| Formula | Symmetry | System | Theory | Remark | Result | experimental value |
|---|---|---|---|---|---|---|
| W6Cr7 | R-3m, no. 166 | (10-11)-oriented surface, 12.4 Å thick | r2SCAN | doubtful | work function φ 4.5 eV | - |
| stage-1 LiC6 | - | (10-10)-oriented surface, 3.7 Å thick | PBEsol | - | mean nearest-neighbour distance 1.466 Å; film thickness t from the outermost nuclear positions 2.354 Å; separation of the closest pair of atoms 1.288 Å | - |
| ordered In0.6Ga0.4As | Cm, no. 8 | neutral In vacancy defect (site 2 of 3), vs. pure elements, 30 atoms/cell | r2SCAN | - | E_f 3.4 eV | - |
| RuCu | R-3m, no. 166 | (10-10)-oriented surface, 6.0 Å thick | PBE | doubtful | D(E) averaged from about 0.2 eV below to about 0.2 eV above EF 1.306 states/eV per atom | - |
| TiPtGe | R3m | neutral Pt-on-Ge antisite, under -0.5% of biaxial strain in the (111) plane, 24-atom cell, from the pure elements | SevenNet-0 (machine-learned potential) | - | E_f 0.7 eV | - |
| ordered W0.5Mo0.5N | P3m1, no. 156 | (11-20)-oriented surface, 7.3 Å thick | r2SCAN | - | D(E) averaged from about 0.2 eV below to about 0.2 eV above EF 0.429 states/eV per atom | - |
| Ga4PN3 | P-43m, no. 215 | Se at the P position, 1 of 4 replaced | LDA | - | theoretical gap between the highest occupied and lowest unoccupied levels 0.000 eV | - |
| Al2B3P5 | Cm | (010) surface, 5.1 Å film | PBEsol | doubtful: the gap is so narrow that the bands may be crossed or inverted | theoretical band gap 0.1 eV | - |
| FeGa | Pm-3m, no. 221 | (110)-oriented surface, 6.1 Å thick | PBEsol | - | D(E) averaged from about 0.2 eV below to about 0.2 eV above EF 1.157 states/eV per atom; electron spin polarization in an energy window around EF -57.85 %; highest spin moment of any atom 1.948 μB | - |
| PbCdSSe | R3m, no. 160 | Sb at the Pb position, 1 of 7 replaced | PET-MAD-S 1.6 (machine-learned potential) | - | ΔE_sub 1.4 eV | - |
| ordered Mg0.5Cd0.5O | P4/mmm, no. 123 | (110)-oriented surface, 4.6 Å thick | PBE | - | theoretical smallest valence-to-conduction band gap at the same k-point 2.011 eV | - |
| Y4AsPS3 | P-6m2, no. 187 | - | r2SCAN | - | volume 25 Å^3/atom | - |
| monoclinic copper germanium sulphide | - | (010)-oriented surface, 16.7 Å thick | PET-OMAD-S (machine-learned potential) | - | surface energy σ 0.4 J m-2 | - |
| ordered Al0.5Ga0.5N | P3m1, no. 156 | Zn at the Ga position, 1 of 9 replaced | LDA | doubtful | total spin magnetic moment of the cell 0.131 μB; highest spin moment of any atom 0.010 μB | - |
| Cd5Se4Te | I-4m2 | (100) surface, 8.9 Å film | TPSS | - | electron affinity (EA) 4.2 eV | - |
| MnP-type platinum monosilicide | - | - | r2SCAN | - | formation energy per atom -0.7 eV per atom | formation enthalpy = -120 kJ/mol (298.15 K) |
| TiS2 (titanium disulphide) | P-3m1, no. 164 | 2D form, number of layers: 1 | PBE+D3(BJ) | - | mean nearest-neighbour distance 2.417 Å; thickness d from the bottommost to the topmost atom 2.869 Å; length of lattice vector a 3.370 Å | - |
| Cr (elemental chromium) | Im-3m, no. 229 | neutral lattice vacancy, 32-atom supercell | PBEsol | - | D(E) averaged from about 0.4 eV below to about 0.4 eV above EF 0.767 states/eV per atom | - |
| SrGaAl | P-6m2, no. 187 | - | LDA | - | D(E) averaged from about 0.2 eV below to about 0.2 eV above EF 0.524 states/eV per atom; average electron speed at the Fermi level 4.717 10⁵ m/s | - |
| MnP-type NiSi | Pnma | (100) surface, 7.8 Å film | PBE | - | work function φ 4.8 eV | NiSi (Pnma): work function = 4.82 eV |
| CsCl-type LaHg | - | - | MACE-MPA-0 (machine-learned potential) | - | volume 30 Å^3/atom | volume = 28.85 Å³/atom (diffraction) |
| Pb2SnS3 | P21/m, no. 11 | (010)-oriented surface, 8.4 Å thick | HSE06@PBE | - | theoretical smallest valence-to-conduction band gap at the same k-point 2.033 eV | - |
| ordered Si0.5Sn0.5 | Pmm2, no. 25 | (100)-oriented surface, hydrogen-terminated film, 10.7 Å thick | PBE | - | excess energy per unit surface area vs. the bulk and free H2 molecules 0.201 J m-2 | - |
| Ge2BiSbSe5 | Cm, no. 8 | - | PBEsol | - | average distance between Se and its 4 nearest neighbours 2.820 Å | - |